Calculated properties

- rock-salt zinc telluride: PET-OMAD-S (machine-learned potential) average volume per atom 22.7 A^3/atom [expt.: ZnTe (F-43m): volume = 28.22 Å³/atom (diffraction)]
- monoclinic WTaSe<sub>3</sub>S (Pm): r2SCAN+D3(BJ) average volume per atom 20.5 A^3/atom
- rhombohedral InCu<sub>2</sub>Mg<sub>4</sub> (R-3m): BEEF-vdW average volume per atom 19.5 A^3/atom
- trigonal SnCdSe (P3m1): HSEsol average volume per atom 24.8 A^3/atom
- Ba3RhO6 (C2/m): HSE06 (remark: not the ground state) average volume per atom 16.5 A^3/atom
- trigonal Co<sub>2</sub>TaP<sub>2</sub> (P-3m1): PBEsol average volume per atom 12.8 A^3/atom
- D1a Ni<sub>4</sub>Mo: PBEsol average volume per atom 11.2 A^3/atom [expt.: volume = 11.66 Å³/atom (diffraction)]
- orthorhombic PbSn<sub>3</sub>Co<sub>2</sub> (Fmm2), under an applied pressure of 2 GPa: PBEsol average volume per atom 18.0 A^3/atom
- orthorhombic Al<sub>3</sub>TaCo<sub>2</sub> (Cmmm): PBEsol average volume per atom 13.3 A^3/atom
- tetragonal CdAgNaSiO<sub>4</sub> (I-4): PBEsol average volume per atom 13.7 A^3/atom
- CaO (P42/mnm): WC average volume per atom 18.1 A^3/atom [expt.: CaO (Fm-3m): volume = 13.94 Å³/atom (298 K, diffraction)]
- C40 CrSi2 (P6222), at 10 GPa: LAK average volume per atom 11.2 A^3/atom [expt.: CrSi2 (P6422) at ambient pressure: volume = 12.02 Å³/atom (diffraction)]
- rhombohedral Al<sub>7</sub>As<sub>4</sub>Sb<sub>3</sub> (R3m): PBEsol average volume per atom 25.5 A^3/atom
- MgZnHg2S4 (I-42m): HSE06 average volume per atom 23.5 A^3/atom
- rhombohedral VSiC<sub>2</sub> (R3m): PBEsol average volume per atom 10.8 A^3/atom
- CoPtSi4 (P4/mmm): r2SCAN-L average volume per atom 14.3 A^3/atom
- SbGa3N3As (Cm): HSE06 average volume per atom 15.1 A^3/atom
- rhombohedral WCs<sub>3</sub>O<sub>3</sub>F<sub>3</sub> (R3): Hartree-Fock average volume per atom 23.4 A^3/atom
- tetragonal Ni<sub>2</sub>HfSi<sub>2</sub> (I4/mmm), uniaxially strained by -1% along [001]: HSE06 average volume per atom 13.3 A^3/atom
- tetragonal Al<sub>2</sub>CuTi (P4/mmm): LDA average volume per atom 13.8 A^3/atom
- hexagonal SnNaN (P6<sub>3</sub>mc): PBEsol+D3(BJ) average volume per atom 16.9 A^3/atom [expt.: volume = 17.44 Å³/atom (220 K, diffraction)]
- hexagonal OsTaP (P-62m): PET-MAD-S 1.6 (machine-learned potential) average volume per atom 14.4 A^3/atom
- tetragonal SnMg<sub>3</sub>Te<sub>4</sub> (P4/mmm): HSE06 average volume per atom 27.8 A^3/atom
- tetragonal Al<sub>2</sub>CaTe<sub>4</sub> (I422): PET-OMAD-S (machine-learned potential) average volume per atom 30.3 A^3/atom
- orthorhombic Zn<sub>2</sub>MgO<sub>3</sub> (Immm): r2SCAN+rVV10 average volume per atom 9.5 A^3/atom
- tetragonal CuLa<sub>2</sub>LiO<sub>2</sub>S<sub>2</sub> (P-4m2): r2SCAN+D4 average volume per atom 16.9 A^3/atom
- tetragonal Cu<sub>2</sub>Zr<sub>8</sub>InMg (I4/mmm): r2SCAN average volume per atom 21.0 A^3/atom
- monoclinic ordered CdSiP<sub>0.5</sub>Sb<sub>0.5</sub>As (C2), uniaxially strained by -1% along [010]: r2SCAN+D4+SOC average volume per atom 24.3 A^3/atom
- monoclinic CoNb<sub>5</sub> (P2/m): r2SCAN average volume per atom 16.6 A^3/atom
- stannite ZnCu<sub>2</sub>SiTe<sub>4</sub>, under an applied pressure of 1.5 GPa: PET-OMat-S (machine-learned potential) average volume per atom 26.5 A^3/atom
- 1T-platinum disulfide (P-3m1), under biaxial strain of +3% in the (10-10) plane: optB88-vdW average volume per atom 20.0 A^3/atom [expt.: unstrained PtS2 (P-3m1): volume = 18.26 Å³/atom (diffraction)]
- tetragonal AuAg<sub>2</sub> (I4/mmm), under biaxial strain of +1% in the (001) plane: HSEsol+SOC average volume per atom 16.8 A^3/atom